Q: What does DFT-PBEsol give for PbMgO$_2$ (No. 62) (under 8 GPa)?
A: The ε$_s$ is 22.7.

Q: What does DSH give for K$_2$CdSnS$_4$ (No. 121)?
A: The calculated VBM–CBM gap is 4.05 eV.
As measured, K2CdSnS4 (monoclinic) has a band gap of 2.2 eV.

Q: What does AM05 give for geikielite (magnesium metatitanate) (uniaxially strained by -1.2% along [1$\bar{1}$00])?
A: The E(ε) − E(0) is 1.159 meV per atom and the stress along the uniaxial loading direction (positive for tension) is -3.015 GPa.

Task: estimate the SevenNet-0+D3(BJ) (machine-learned potential) result for CsRbAg2Te2 (P-3m1).
Answer: lowest ω$_{opt}$(Γ) (< 0 if imaginary) 30.92 cm⁻¹

Task: estimate the MS0 result for CsCl-type cobalt monosilicide (No. 221) (+1% axial strain along [001] at fixed cross-section).
Answer: density of electronic states g(E) within roughly 0.2 eV on either side of the Fermi level 0.129 states/eV per atom, spin polarisation of the electronic states near the Fermi level 41.64 %, largest atomic spin magnetic moment 0.965 μB, E(ε) − E(0) 1.177 meV per atom and stress along the uniaxial loading direction (positive for tension) 3.316 GPa

Task: estimate the DFT-PBEsol result for Fr$_2$Na$_3$I$_5$ (No. 12).
Answer: volume 43.0 Å³/atom

Q: What does HSE12s give for Mg$_4$SnC$_2$Sb (No. 187)?
A: The calculated VBM–CBM gap is 0.00 eV.

Task: estimate the DFT-PBEsol result for CoIrNi$_2$Cu$_8$ (No. 139).
Answer: volume 11.3 Å³/atom

Q: What does DFT-r2SCAN give for BaLuPd$_2$P$_2$ (No. 164)?
A: The density is 7.737 g/cm^3, the average nearest-neighbour interatomic distance is 2.670 angstrom, the a-axis length is 4.168 angstrom, the length of lattice vector c is 8.375 angstrom and the average Lu-site bond length (12 nearest neighbors) is 2.996 angstrom.

Task: estimate the DFT (LDA) result for Ti$_3$Zn$_2$In (No. 123) (remark: doubtful: it includes the strain energy of another functional's geometry).
Answer: ΔH$_f$ -0.22 eV/atom

Task: estimate the rev-vdW-DF2 result for AlTe (aluminum monotelluride) (No. 166) (relaxed from C2/m).
Answer: volume 31.4 Å³/atom

Task: estimate the revTPSS result for CrB$_4$ (chromium tetraboride) (No. 71) (uniaxially strained by -0.8% along [100]).
Answer: density of electronic states g(E) within roughly 0.2 eV on either side of the Fermi level 0.096 states/eV per atom

Q: What does r2SCAN+D3(BJ)-ATM give for Zn4S2SeTe (P-4m2)?
A: The volume is 22.2 Å³/atom.

Task: estimate the PET-OMat-S (machine-learned potential) result for ordered ZnS$_{0.5}$Te$_{0.5}$ (No. 156) (uniaxially strained by -1.5% along [0001]).
Answer: E(ε) − E(0) 1.636 meV per atom and stress along the uniaxial loading direction (positive for tension) -1.389 GPa

Q: What does DFT-PBEsol give for Ca2OS (R-3m)?
A: The n$_∞$ (orientational average) is 2.198 and the optical birefringence (extraordinary minus ordinary) is -0.036.

Q: What does DFT-PBEsol give for rock-salt germanium monoselenide?
A: The volume is 21.5 Å³/atom.
Measurements on GeSe (Pnma) find a volume of 22.57 Å³/atom (diffraction).

Task: estimate the WC result for CaAgIn$_2$ (No. 160).
Answer: density of electronic states g(E) within roughly 0.2 eV on either side of the Fermi level 0.392 states/eV per atom and ⟨v$_F$⟩ 7.496 10⁵ m/s

Task: estimate the DFT-r2SCAN result for Ba$_2$LaO$_3$F (No. 129) (remark: doubtful).
Answer: reciprocal of the direction-averaged inverse hole effective mass 1.270 m_e

Q: What does DFT-r2SCAN give for CaMgTl$_2$Cl$_6$ (No. 148) (remark: without LO-TO splitting)?
A: The highest phonon wavenumber at q = 0 (without LO–TO splitting) is 278 cm⁻¹.

Q: What does EAM (force field) give for TiTaCu$_2$ (No. 187)?
A: The lowest ω$_{opt}$(Γ) (< 0 if imaginary) is 55.81 cm⁻¹.

Q: What does DFT-HSE06 give for Hg$_2$ZnSe$_2$Te (No. 119)?
A: The calculated VBM–CBM gap is 0.31 eV.

Task: estimate the DFT-r2SCAN result for Cd$_5$Ag (No. 123).
Answer: volume 20.6 Å³/atom

Q: What does DFT-PBEsol give for AuGaSe$_2$ (No. 84)?
A: The elastic stiffness constant C$_{13}$ is 5.98 GPa, the elastic stiffness constant C$_{33}$ is 50.74 GPa, the elastic stiffness constant C$_{44}$ is 3.66 GPa, the Voigt-Reuss-Hill Poisson ratio ν$_{VRH}$ is 0.251, the isotropic aggregate V$_P$ is 1.660 km s⁻¹ and the speed of sound (shear waves, polycrystal) is 0.958 km s⁻¹.

Q: What does DFT-PBEsol give for CuNO3 (R-3c)?
A: The reciprocal of the direction-averaged inverse hole effective mass is 1.985 m_e, the VRH shear modulus G is 19.17 GPa, the Hill-averaged Young's modulus is 53.26 GPa, the Voigt-Reuss-Hill Poisson ratio ν$_{VRH}$ is 0.389 and the isotropic aggregate V$_P$ is 4.979 km s⁻¹.